NiAg₃ (space group I4/mmm) by DFT-PBE → volume 16.0 Å³ per atom
ScAlO₃ (space group R3c) by DFT-HSE06 → theoretical band gap 6.81 eV
InGa₃O₆ (space group R3), +1.2% uniaxial deformation along [0001] by GFN1-xTB (tight binding) (remark: without LO-TO splitting) → top optical phonon 522 cm⁻¹
VMn₂Hf (space group Fm3̄m) by DFT-PBEsol → volume 13.3 Å³ per atom
HfZrN₂ (space group P6̄m2), ordered P6̄m2 structure with 17% unlike-atom pairs by DFT-PBE → energy of formation -1.71 eV per atom
Sn₇Ge (space group Cm) by DFT-PBEsol → theoretical band gap 0.00 eV
ilmenite CdTiO3 (space group R-3) by DFT-PBEsol → static permittivity 21.6 [experiment: static permittivity = 27 (powder, in the basal plane, infrared reflectance)]
Sn3ZnO4 (space group Pmm2), -2.25% biaxial strain in the (001) plane, other dimensions held by PBE+D3(BJ) → mean distance to the nearest neighbour 2.108 Å, shortest distance from O to its first shell of neighbours 1.980 Å, longest distance from O to its first shell of neighbours 2.226 Å